[GGA-PBEsol] beta-quartz GeO2 in P6_222, #180: calculated energy band gap = 2.9 eV; vs experimental value: GeO2 (amorphous): optical gap = 5.6 eV (absorption edge, fused glass)
[GGA-PBEsol] orthorhombic GeO4Si in Pmn2_1, #31: calculated energy band gap = 2.9 eV
[HSEsol] Na3CuCl4 in P-43m, on the lattice of Na3CuBr4: calculated energy band gap = 3.3 eV
[mBJ] tetragonal GeS4Si in I-4, #82, +3% strain along [001], no Poisson relaxation: calculated energy band gap = 3.2 eV
[HSE06@PBE] tetragonal MoO6Te in P4/mbm, #127, P = 20 GPa: calculated energy band gap = 2.4 eV
[LDA] monoclinic As2CoMnSb2 in Pm, #6, P = 16 GPa: calculated energy band gap = 0.0 eV
[GGA-PBEsol] tetragonal Cl2Cs2F4Si in I4/mmm, #139, -1% (110) biaxial strain: calculated energy band gap = 5.4 eV
[GGA-PBE] tetragonal AsIn2N in P-4m2, #115, P = 4 GPa: calculated energy band gap = 0.0 eV
[B3LYP] triclinic GeInO7ScSi in P1, #1: calculated energy band gap = 5.1 eV
[HSE06@PBE] LaLuO3 in P3m1, +2.4% biaxial strain in the (0001) plane: calculated energy band gap = 5.9 eV; vs experimental value: LaLuO3 (Pnma): optical gap = 5.6 eV (at an unstated temperature, on a single crystal)
[HSE06@PBE] tetragonal AsLiN4NaP in I-4, #82, [001] axis strained uniaxially by +0.75%: calculated energy band gap = 5.5 eV
[LDA] orthorhombic CN2Ta2V in Amm2, #38: calculated energy band gap = 0.0 eV
[GGA-PBEsol] beta-Ga2O3 in C2/m, #12, -1.2% (001) biaxial strain: calculated energy band gap = 2.3 eV; vs experimental value: unstrained Ga2O3 (C2/m): band gap = 4.9 eV (direct)
[r²SCAN] rhombohedral PbSe2Sn in R-3m, #166 (remark: doubtful: so small a gap may close between the k-points): calculated energy band gap = 0.1 eV
[HSE06@PBE] orthorhombic O5Ta2 in Pmmn, #59, P = 6 GPa: calculated energy band gap = 4.0 eV; vs experimental value: O5Ta2 (phase not stated) at ambient pressure: band gap = 4.2 eV (300 K)
[HSE06@PBE] monoclinic AlInO3 in Cc, #9, [010] axis strained uniaxially by +1.5%: calculated energy band gap = 3.8 eV